Calculated properties

Ba2CaTi3O9 (P4/mmm, tetragonal), +1.5% equibiaxial strain in (001) by GGA-PBE -> computed Eg (direct) 1.988 eV
MoS2, nanosheet by HSE06@PBE -> computed Eg (direct) 2.330 eV
BiSbSeTe2, nanosheet by r²SCAN (remark: doubtful) -> computed Eg (direct) 1.403 eV
InAlP2 (P3m1, trigonal), +1% equibiaxial strain in (11-20) by PBE0@PBE -> computed Eg (direct) 2.874 eV; vs experimental value: In0.5Al0.5P (zincblende random alloy, F-43m): smallest direct gap 2.6 eV (film, low-temperature optical absorption)
Cs3TaO8 (I-42m, tetragonal) by DFT-LDA -> computed Eg (direct) 3.577 eV
TiGeO4 (Cmmm) by PBE+U -> computed Eg (direct) 1.301 eV
SnGeTi2O8 (P3), at 6 GPa by GGA-PBEsol -> computed Eg (direct) 3.718 eV
YScO3 (P3m1), on the lattice of LaScO3 by HSE -> computed Eg (direct) 5.247 eV
GaN (P-6m2, hexagonal) by HSE06@PBE -> computed Eg (direct) 2.834 eV; vs experimental value: GaN (2H, P63mc): band gap 3.39 eV (300 K)
alpha-quartz SiO2, [0001] axis strained uniaxially by +2% by PBE0@PBE -> computed Eg (direct) 8.684 eV; vs experimental value: unstrained SiO2 (P42/mnm): optical gap 8.75 eV (single crystal, 290 K, optical absorption threshold)
α-GeSe by optB88-vdW -> computed Eg (direct) 1.073 eV; vs experimental value: smallest direct gap 1.15 eV (single crystal, room-temperature absorption)
HfSiC2 (P63mc, hexagonal) by HSE03 -> computed Eg (direct) 1.576 eV